First-principles data

[SCAN] β-silicon carbide, under uniaxial strain of -1.5% in the [001] direction (remark: without LO-TO splitting): top optical phonon = 798 cm⁻¹ [measured: unstrained SiC (3C (zinc blende), F-43m): highest zone-centre phonon = 797.5 cm⁻¹ (292 K, FTIR reflectance)]
[DFT (r2SCAN)] L10 NiFe, strained +3.6% in shear between [110] and [001]: net moment = 1.75 μB per atom [measured: unstrained NiFe (alloy, Fm-3m): saturation moment per atom = 1.64 μB (magnetic induction)]
[DFT-PBEsol] ordered Sn0.125Si0.875 in #38, +1% biaxial strain parallel to (001) (remark: doubtful: differences from other cells or methods may come from unequal k-meshes, smearings or other settings; without LO-TO splitting): top optical phonon = 480 cm⁻¹
[DFT-PBE] cubic GeTe in Fm-3m: Poisson's ratio (Hill average) = 0.169, longitudinal speed of sound in a polycrystal = 4.121 km/s, transverse speed of sound in a polycrystal = 2.601 km/s, elastic Debye temperature = 281.9 K [measured: GeTe (R3m): Poisson's ratio = 0.27 (resonant ultrasound spectroscopy at room temperature), longitudinal speed of sound = 3437 m/s; GeTe (rhombohedral, R3m): transverse speed of sound = 1.959 km/s (ceramic, 300 K, ultrasonic flaw detector), Debye temperature = 215.3 K (ceramic, 300 K, from elastic constants, derived from ultrasonic sound velocities)]
[DFT-PBE] ordered Ta1.5Nb0.5O5 in #6, -2.4% biaxial strain parallel to (010): lattice constant a = 3.775 Å, lattice constant b = 3.898 Å, lattice constant c = 12.84 Å, density = 6.994 g/cm³, mean distance to the nearest neighbour = 1.915 Å, shortest distance from Nb to its first shell of neighbours = 1.858 Å
[DFT-PBE] gallium phosphide in #216, in the InP lattice: mean distance to the nearest neighbour = 2.581 Å, mean distance from the Ga site to its 4 nearest neighbours = 2.581 Å
[rev-vdW-DF2] CdCoO2 in P4/mmm: volume = 11.4 Å³ per atom
[Stillinger-Weber (force field)] MoSSe, sheet, +3% biaxial strain in its plane: energy relative to the unstrained cell = 20.11 meV/atom, mean in-plane stress, positive in tension = 3.333 N/m
[r2SCAN+D3(BJ)] TiSnTaS6 in P3m1: lattice constant a = 3.481 Å, lattice constant c = 17.53 Å, density = 4.871 g/cm³, mean distance to the nearest neighbour = 2.481 Å, shortest distance from S to its first shell of neighbours = 2.435 Å, longest distance from S to its first shell of neighbours = 2.524 Å
[DFT-PBEsol] La2NiO4 in Fmmm, -1.2% biaxial strain in the (110) plane: volume = 12.8 Å³ per atom [measured: unstrained La2NiO4 (Cmce): volume = 13.46 Å³/atom (diffraction)]
[revPBE] ScGa2AlN4 in Pm, +2% uniaxial strain along [010]: mean electron mass = 0.26 electron masses
[DFT (LDA)] lithium niobate in #15 (remark: doubtful: it includes the strain energy of another functional's geometry): energy of formation = -2.75 eV per atom [measured: LiNbO3 (hexagonal, R3c): formation enthalpy = -1365.2 kJ/mol (298 K)]
[r2SCAN+rVV10] corundum-type indium(III) oxide: volume = 12.7 Å³ per atom [measured: volume = 12.61 Å³/atom (diffraction)]
[DFT-PBE] L12 trinickel aluminide: longitudinal speed of sound in a polycrystal = 6.295 km/s, transverse speed of sound in a polycrystal = 3.394 km/s, elastic Debye temperature = 502.1 K [measured: Debye temperature = 438 K (single crystal, from elastic constants, from elastic moduli, Leibfried method)]
[MS2] MnIrGa2 in P4/mmm: calculated band gap = 0.00 eV
[DFT (r2SCAN)] titanium nickel silicide (Ti7NiSi8) in #6, -1.2% biaxial strain parallel to (001): volume = 14.2 Å³ per atom
[PBE+D3] mercury gallium arsenide (HgGa2As2) in #65 (remark: doubtful: the k-mesh, or the interpolation on it, may be too coarse): density of states within about 0.2 eV of the Fermi level = 0.417 states/eV per atom
[DFT-PBEsol] ZrNb5CN5 in P4mm, -0.8% uniaxial strain along [001]: density of states within about 0.4 eV of the Fermi level = 0.447 states/eV per atom, uniaxial stress, positive in tension = -4.773 GPa
[MACE-MPA-0 (machine-learned potential)] intermetallic RuIr in #123, +2.25% biaxial strain parallel to (001) (remark: without LO-TO splitting): top optical phonon = 124 cm⁻¹
[DFT (r2SCAN)] PZT 50/50 in #87: volume = 13.2 Å³ per atom
[DFT (r2SCAN)] ordered Si0.625Ge0.375 in #215, under uniaxial strain of -2.25% in the [110] direction: calculated band gap = 0.47 eV
[DFT-PBE] wurtzite aluminum phosphide (remark: without LO-TO splitting): top optical phonon = 427 cm⁻¹
[DFT-PBEsol] Ga3P2As in #9, -2% biaxial strain parallel to (001) (remark: doubtful): mean electron mass = 0.37 electron masses
[DFT-PBE] ordered Si0.5Ge0.5 in #8, under 3 GPa pressure: calculated band gap = 0.00 eV [measured: Si0.5Ge0.5 (alloy, amorphous): optical gap = 1.43 eV (film, hydrogenated a-Si,Ge:H, about 50 at.% Ge, magnetron sputtered, Tauc plot)]
[DFT-PBEsol] lead zinc selenide (PbZnSe2) in #160, under 3 GPa pressure: calculated band gap = 0.17 eV
[DFT-PBEsol] nickel palladium silicide (NiPdSi2) in #4: mean distance from the Ni site to its 13 nearest neighbours = 2.675 Å
[DFT-PBE] ordered GaP0.25As0.75 in #121: mean electron mass = 0.03 electron masses [measured: GaP0.25As0.75 (alloy, F-43m): electron mass = 0.15 m_e (5.7e+18 carriers per cm³, 300 K, n-type, reflectivity and Faraday rotation)]
[DFT-PBEsol] Mg2FeRhNi4C2 in #139: energy of formation = -0.17 eV per atom
[EAM (force field)] L12 MgAg3 in Pm-3m (remark: without LO-TO splitting): top optical phonon = 275 cm⁻¹
[DFT-PBE] ordered Cd0.5Zn0.5Te in #156, +0.5% biaxial strain parallel to (0001): mean electron mass = 0.07 electron masses
[HSE06@PBE] BiSbSe3 in #9: calculated band gap = 1.19 eV
[DFT-PBEsol] SiO2 in P6222 (remark: doubtful: it includes the strain energy of another functional's geometry): energy of formation = -2.88 eV per atom [measured: SiO2 (trigonal, P3121): formation enthalpy = -910.86 kJ/mol, or -3.1468 eV/atom (298 K)]